DFT results

When Al2GaN3 (alloy, P63mc) is measured, the band gap is 4.87 eV (film, optical transmittance and reflectance). With GGA-PBEsol, we obtain for neutral V(Al) (site 1 of 4) in Al₂GaN₃ (P3m1) (48-atom supercell) (remark: doubtful: the moment doesn't fit the electron count, so bands are partly filled on this k-mesh) a computed largest energy gap near the Fermi level of 1.674 eV and a computed energy gap between occupied and unoccupied states of 0.000 eV. Calculations on SnSi₁₁ (Cm) with HSE06@PBE yield a computed largest energy gap near the Fermi level of 0.568 eV and a computed energy gap between occupied and unoccupied states of 0.568 eV. Calculations on a neutral H interstitial in K2SbNbO6 (Pm) (30-atom cell) with r²SCAN yield a computed largest energy gap near the Fermi level of 1.025 eV and a computed energy gap between occupied and unoccupied states of 0.000 eV. Calculations on Sb substituting for Cd in CdHgSTe (Pmm2) (1 in 8) with r²SCAN yield a computed largest energy gap near the Fermi level of 0.565 eV and a computed energy gap between occupied and unoccupied states of 0.000 eV. Calculations on ordered Ge₀.₂₅Si₀.₇₅O₂ (P2/m) with HSE06@PBE yield a computed largest energy gap near the Fermi level of 5.900 eV and a computed energy gap between occupied and unoccupied states of 5.900 eV. With PBE0@PBE, we obtain for In2PO5 (P-1) a computed largest energy gap near the Fermi level of 3.954 eV and a computed energy gap between occupied and unoccupied states of 3.954 eV. With HSE06@PBE, we obtain for neutral V(S) in Ga₂S₂Te (I4₁md) (30-atom supercell) a computed largest energy gap near the Fermi level of 2.202 eV and a computed energy gap between occupied and unoccupied states of 2.202 eV. Calculations on AlGa₃InN₅ (Cm) with HSE06@PBE yield a computed largest energy gap near the Fermi level of 2.370 eV and a computed energy gap between occupied and unoccupied states of 2.370 eV.